Calculations on Br3 Cl3 Cs2 Pb2 in Cm with LDA yield a lowest q = 0 optical phonon frequency ν_opt (minus sign if imaginary) of -27.66 cm^-1.
With PBEsol, we obtain for Li2 Nb1 O6 Ta1 in R3 (-1.6% biaxial strain in the (0001) plane) a lattice parameter a of 5.045 angstrom, a c of 13.91 angstrom, a ρ_calc of 6.235 g/cm^3, a mean distance to the closest neighbouring atom of 1.912 angstrom, a shortest Li–neighbor distance in the first coordination shell of 1.990 angstrom and a longest Li bond length in the first coordination shell of 2.245 angstrom.
Calculations on Mo1 Pt1 S4 in P-6m2 with PBE yield a theoretical VBM–CBM gap of 0.00 eV.
With PET-OMAD-S (machine-learned potential), we obtain for C1 N1 Ti1 W1 in R3m a Hill shear modulus of 167.6 GPa, a Hill Young's modulus E_H of 421.9 GPa, a C11 of 494.9 GPa, a C12 of 171.1 GPa, a C13 of 203.2 GPa and a C33 of 481.2 GPa.
When InN (F-43m) is measured, the highest zone-centre phonon is 457 cm⁻¹ (film, Raman scattering). With GFN1-xTB (tight binding), we obtain for rock salt InN in Fm-3m (remark: without LO-TO splitting) a highest optical phonon frequency at Γ of 256 cm^-1.
With PBE, we obtain for Al4 Ni1 Pt1 in I422 a density of states within about 0.2 eV of the Fermi energy of 0.398 states/eV per atom.
In the lab, Na2S (antifluorite, Fm-3m) shows a bulk modulus of 49.4 GPa. Calculations on Na2S in P63/mmc with r2SCAN yield an incompressibility of 31 GPa.
With PET-MAD-S 1.6 (machine-learned potential), we obtain for Pt1 Si1 in F-43m (at 12 GPa) an enthalpy relative to the Pnma phase of 587.9 meV/atom.
With SevenNet-l3i5 (machine-learned potential), we obtain for Al1 V1 in P4/mmm (on the lattice of TiAl) (remark: without LO-TO splitting) a highest optical phonon frequency at Γ of 240 cm^-1.
With PBE+U, we obtain for F12 Ir2 Mn1 in I-42d a largest atomic spin magnetic moment of 4.660 μ_B.
Calculations on YSc5GaN7 in Cm (+0.8% biaxial strain in the (001) plane) with PBEsol yield a theoretical VBM–CBM gap of 0.17 eV.
Calculations on Al1 Ga2 P3 in Cmc2_1 (Cmc21 order with 56% unlike pairs) with GFN1-xTB (tight binding) yield a volume of 22.1 Å³/atom.
Calculations on Al1 Ga3 In2 N6 in P31m (+3% uniaxial strain along [1-100], other dimensions held) with mBJ yield an electron effective mass m* of 0.21 m0.
Calculations on Si5GeN8 in Pm (-2.4% biaxial strain in the (100) plane) with GFN1-xTB (tight binding) (remark: doubtful) yield an electron effective mass m* of 0.90 m0.
In the lab, unstrained O2 Si1 (phase not stated) shows a band gap of 9.0 eV (indirect). With HSE06, we obtain for O2 Si1 in Pna2_1 (+2.4% uniaxial strain along [001]) a theoretical VBM–CBM gap of 7.40 eV.
Calculations on Fe1 Nb1 Se4 in P-6m2 (-2.4% biaxial strain in the (0001) plane) with rev-vdW-DF2 yield a theoretical VBM–CBM gap of 0.00 eV.
With PBE+D4, we obtain for Mg1 O2 Sr1 in Pnma a theoretical VBM–CBM gap of 3.67 eV.
Experimentally, RuSi (P213) has a band gap of 0.26 eV (electrical transport). Calculations on B20 RuSi with HSE06 (remark: doubtful: the step to a band edge, which was taken from another method's bands, may not hold here) yield a theoretical smallest direct gap of 0.877 eV.
Calculations on As1 Ga2 In1 P2 in P3m1 (at 4 GPa) with GW (G0W0 from PBE) yield a theoretical smallest direct gap of 0.913 eV.
With SevenNet-0 (machine-learned potential), we obtain for Pd5Hg in P3m1 (+1% biaxial strain in the (11-20) plane) a strain-induced change in total energy of 1.404 meV/atom and a mean in-plane stress (negative in compression) of 1.380 GPa.
With PBE, we obtain for a two-dimensional crystal of Mo1 O6 W1 (+0.75% biaxial strain in its plane) (remark: doubtful) a workfunction of 7.89 eV.
With GFN1-xTB (tight binding), we obtain for C4 Si3 Ta1 in P3m1 a volume of 11.9 Å³/atom.
Calculations on Ga1 In1 O4 Zn1 in R3m (-1.5% uniaxial strain along [0001]) with PBEsol (remark: doubtful) yield a hole conductivity effective mass (directional harmonic mean) of 1.024 m0.
With PBE, we obtain for Rh6PbGe in P-6m2 (+1.2% biaxial strain in the (0001) plane) a density of states within about 0.2 eV of the Fermi energy of 0.878 states/eV per atom, a strain-induced change in total energy of 4.150 meV/atom and a mean in-plane stress (negative in compression) of 3.452 GPa.
Experimentally, C1 Si1 (4H, P63mc) has a hole mass of 1 m_e (density-of-states). Calculations on C1 Si1 in P6_3/mmc with PBE+D3(BJ) yield a hole conductivity effective mass (directional harmonic mean) of 0.657 m0.
Calculations on Cl1 N1 Sr2 in R-3m (-2% biaxial strain in the (0001) plane) with r2SCAN yield a theoretical VBM–CBM gap of 2.10 eV.
Calculations on C1 Ge1 Si1 Sn1 in P-4m2 with PBEsol yield a density of states within about 0.2 eV of the Fermi energy of 0.218 states/eV per atom.
With PBE, we obtain for Ag2CuIn3Sn2 in Pm a formation energy of 0.04 eV/atom.
Calculations on Al1 In1 Se1 Te1 in P3m1 (-0.8% biaxial strain in the (0001) plane) with LDA yield a volume of 28.8 Å³/atom.
Experiment gives BaSrTi2O6 (alloy, Pm-3m) a smallest direct gap of 3.96 eV (film, optical transmittance). Calculations on BaSrTi2O6 in Cm with PBE0 yield a theoretical smallest direct gap of 4.551 eV.
Calculations on α-PbO in P4/nmm with LDA yield a lowest q = 0 optical phonon frequency ν_opt (minus sign if imaginary) of 87.15 cm^-1.
Calculations on a two-dimensional crystal of S4 Sn1 Zr1 with HSEsol yield a theoretical smallest direct gap of 1.791 eV.